Computed values

PBEsol run on CuYLaS4 [I4mm], under 15 GPa finished: volume = 17.3 Å³ per atom
MACE-MPA-0 (machine-learned potential) run on beta-MnO2 [P42/mnm] finished: volume = 9.8 Å³ per atom [expt.: volume = 9.24 Å³/atom (diffraction)]
GFN1-xTB (tight binding) run on MoWS2Se2 [Pm] (remark: doubtful) finished: mean electron mass = 0.85 electron masses
RPBE run on Zr3Sn3P5N3 [P-6] (remark: doubtful: it includes the strain energy of another functional's geometry) finished: energy of formation = -0.23 eV per atom
PBEsol run on MoSeTe, nanosheet, ε_biax = -0.75% in plane (remark: doubtful) finished: ionization potential = 4.81 eV
PBEsol run on GaNi2 [P6_3/mmc] (remark: doubtful) finished: density of states within about 0.2 eV of the Fermi level = 0.484 states/eV per atom
LDA+U run on Mn3Li2F8 [R-3m] finished: largest spin moment on one atom = 4.655 μB
PBEsol run on RuRhCo2 [P4/mmm] (remark: doubtful) finished: net moment = 0.61 μB per atom
PBE run on ZrHfSe4, nanosheet, ε_biax = +1% in plane finished: calculated smallest direct gap = 0.649 eV
PBE run on Hg3MgGe2Se8 [C2], under biaxial strain of +1.6% in the (001) plane, other dimensions fixed finished: mean electron mass = 0.09 electron masses
PET-OMat-S (machine-learned potential) run on AlGaInSb3 [P3m1] (remark: without LO-TO splitting) finished: top optical phonon = 301 cm⁻¹
LDA run on In2SeS, sheet finished: mean in-plane Young's modulus of the sheet = 56.47 N/m
rVV10 run on AlGa2BN4 [Cm], under 4.5 GPa finished: mean electron mass = 0.29 electron masses
LDA run on MnCdSe2 [Pm], +1% equibiaxial strain in (100) finished: largest spin moment on one atom = 4.506 μB, energy relative to the unstrained cell = 1.362 meV/atom, mean in-plane stress, positive in tension = 0.872 GPa
PBE+D3(BJ) run on PtVSSe3 [P3m1], -3% equibiaxial strain in (0001) finished: lattice constant a = 3.474 Å, lattice constant c = 10.87 Å, density = 7.529 g/cm³, mean distance to the nearest neighbour = 2.453 Å, shortest distance from Pt to its first shell of neighbours = 2.477 Å, longest distance from Pt to its first shell of neighbours = 2.482 Å
r²SCAN run on Rb12IClBr10 [C2/m], at 3 GPa finished: calculated smallest direct gap = 4.994 eV
LDA run on Sr2BiNbO6 [Pmm2] finished: calculated smallest direct gap = 2.057 eV
PBE run on Au [I4/mmm] finished: volume = 18.4 Å³ per atom [expt.: Au (Fm-3m): volume = 16.96 Å³/atom (diffraction)]
rSCAN run on zinc-blende GaAs [F-43m] finished: Poisson's ratio (Hill average) = 0.252, Vickers hardness (empirical estimate) = 6.655 GPa, longitudinal speed of sound in a polycrystal = 5.018 km/s, transverse speed of sound in a polycrystal = 2.888 km/s, elastic Debye temperature = 337.1 K [expt.: Poisson's ratio = 0.24, microindentation hardness = 7.07 GPa, longitudinal speed of sound = 5.24 km/s, transverse speed of sound = 3.35 km/s (single crystal, 300 K, piezoelectrically active shear mode), Debye temperature = 350 K]
PBEsol+SOC run on trigonal magnesium antimonide, at the lattice parameters of Mg3Bi2 finished: elastic constant C44 = 9.16 GPa, Poisson's ratio (Hill average) = 0.357, longitudinal speed of sound in a polycrystal = 3.473 km/s, transverse speed of sound in a polycrystal = 1.639 km/s, elastic Debye temperature = 181.5 K [expt.: unstrained Mg3Sb2 (P-3m1): longitudinal speed of sound = 3.794 km/s (polycrystal, resonant ultrasound spectroscopy), transverse speed of sound = 1.98 km/s, Debye temperature = 241 K (single crystal, calorimetric, T^3 term of low-temperature heat capacity)]
PBE run on AlSi2TaO8 [I-4m2], at the lattice parameters of ScSi2TaO8 finished: hole mass (harmonic mean over directions) = 2.289 m_e
HSE06 run on AlY2LaO6 [Pmn2_1] finished: calculated smallest direct gap = 5.376 eV
MACE-MPA-0 (machine-learned potential) run on Ga3NPAs [Cm] finished: bulk modulus = 73 GPa
PBE run on Mo3CrCN3 [Pm], at 6 GPa finished: volume = 9.6 Å³ per atom
r²SCAN run on Ga4As3Bi [Pmm2] finished: density = 5.957 g/cm³, mean distance to the nearest neighbour = 2.493 Å, lattice constant a = 4.120 Å, lattice constant b = 8.258 Å, lattice constant c = 5.839 Å, mean distance from the Bi site to its 4 nearest neighbours = 2.677 Å
PBE+D3(BJ) run on In2PAs [Cm] (remark: doubtful: so small a gap may close between the k-points) finished: calculated band gap = 0.08 eV
PET-OMat-S (machine-learned potential) run on ZrTiTe4, sheet, +1.2% biaxial strain in its plane finished: energy relative to the unstrained cell = 1.953 meV/atom, mean in-plane stress, positive in tension = 0.597 N/m
PBEsol run on MnFePt2 [I-4m2] finished: net moment = 0.12 μB per atom
LDA+U run on Ga3Nd [Pm-3m] finished: volume = 19.1 Å³ per atom
rev-vdW-DF2 run on Mo4S2SeTe5 [P3m1] finished: lattice constant a = 3.410 Å, lattice constant c = 27.00 Å, density = 7.115 g/cm³, mean distance to the nearest neighbour = 2.602 Å
rev-vdW-DF2 run on SnNbS2Se2 [P3m1] finished: density of states within about 0.2 eV of the Fermi level = 0.417 states/eV per atom
PBEsol run on potassium antimonide [P6_3/mmc] finished: volume = 41.9 Å³ per atom [expt.: volume = 42.02 Å³/atom (diffraction)]